Computed values

In the lab, SnSe (alpha phase monolayer, staggered black-phosphorus type, Pnma) shows a band gap of 2.12 eV (monolayer, film, 4.2 K, scanning tunneling spectroscopy). With HSE06@PBE, we obtain for a freestanding sheet of orthorhombic tin selenide [Pnma, #62] (1-layer slab) (remark: doubtful: the k-points may have missed a band edge, or a crossing of bands) a calculated band gap of 1.46 eV. With DFT-PBE, we obtain for Si incorporated on the Al sublattice (Si_{Al}) in TiTaAlC [P-3m1, #164] (1 of 8 replaced) (remark: doubtful) an energy of substitution of -0.13 eV. With HSE06@PBE, we obtain for a neutral Pd-on-Te antisite in Pd2TeSe3 [P21] (24-atom cell) a calculated largest energy gap near the Fermi level of 0.632 eV and a calculated energy of the lowest unoccupied state relative to the highest occupied state of 0.632 eV. Calculations on ordered Al0.5In0.5P [P-4m2, #115] with GFN1-xTB (tight binding) yield an atomic volume of 23.8 Å³ per atom. With r2SCANh, we obtain for ordered Cd0.2Mg0.8S0.8Te0.1Se0.1 [Pm, #6] a calculated band gap of 2.43 eV. Calculations on SrPbCl4 (11-20) [R-3m, #166] (slab thickness = 7.5 Å) with DFT-PBE yield an avg. NN distance rNN of 2.961 Å, a geometric slab thickness excluding atomic radii of 5.004 Å and a minimum distance between any two atoms of 2.869 Å. With DFT-PBEsol, we obtain for neutral antisite Ni on the Si sublattice (Ni_{Si}) in CaF2-type nickel disilicide (24-atom supercell, Ni-rich conditions) a ΔEf of -0.90 eV. With PBE+D3(BJ), we obtain for P incorporated on the Se sublattice (P_{Se}) (next to 2 Pt and 1 Sn) in SnPtS2Se2 [Pm, #6] (1 of 8 replaced) an energy of substitution of 0.81 eV. With HSE03, we obtain for the (10-10) surface of Pb3STe2 [P-3m1] (3.9 Å film) a calculated direct band gap of 0.573 eV. With DFT-PBE, we obtain for Ta incorporated on the Mo sublattice (Ta_{Mo}) in ReMoO6 [P4mm, #99] (1 of 4 replaced) a DOS within ~0.4 eV of EF of 0.164 states/eV per atom. With DFT-PBE, we obtain for NbCo3 [P63/mmc] a unit cell dimension a of 5.168 Å, a lattice parameter c of 4.150 Å, a mass density of 9.332 g/cc, an avg. NN distance rNN of 2.487 Å and a minimum distance between any two atoms of 2.454 Å. With MS2, we obtain for niobium phosphide [P-6m2, #187] (ε_biaxial = +1.5%, strain plane (0001)) a DOS within ~0.4 eV of EF of 0.290 states/eV per atom. Calculations on O incorporated on the N sublattice (O_{N}) (next to 4 Sc and 2 Y) in YScN2 [P4/mmm, #123] (1 of 16 replaced) with DFT-PBEsol yield an energy of substitution of -3.23 eV. With DFT-r2SCAN, we obtain for TiHfCN [I-4m2, #119] a unit cell dimension a of 4.445 Å and a lattice parameter c of 8.927 Å. Calculations on nickel monoboride (0 0 1) [Cmcm, #63] (slab thickness = 4.5 Å) with DFT-PBE yield a work function φ of 5.22 eV. With DFT-r2SCAN, we obtain for Li2Sr [Fd-3m, #227] a DOS within ~0.4 eV of EF of 0.728 states/eV per atom.